Computed values

| Formula | Space group | Case | Method | Conduction band minimum below the vacuum level [eV] | expt. |
|---|---|---|---|---|---|
| InTe | I4/mcm | (101) surface, 10.8 Å film | HSEsol | 4.21 | - |
| Ag2GeO3 | Pmmn | (100) surface, 6.1 Å film | PBEsol | 5.29 | - |
| ordered AlAs₀.₇₅Sb₀.₂₅ | Cm | (010) surface plane, film thickness 4.1 Å | HSE06@PBE | 3.44 | - |
| zinc-blende GaP | F-43m | (110) surface, 11.5 Å film | LDA | 4.45 | electron affinity = 3.74 eV ((110) face, photoemission ionisation energy less the band gap) |